LaNi5In (P63/mmc): theory against experiment

### Lattice constant a
| source | value | notes |
|---|---|---|
| expt. | 4.957 Å | single crystal, single-crystal X-ray diffraction |
| DFT-PBE | 4.945 Å | calculated |

### Lattice constant c
| source | value | notes |
|---|---|---|
| expt. | 19.969 Å | single crystal, single-crystal X-ray diffraction |
| DFT-PBE | 19.93 Å | calculated |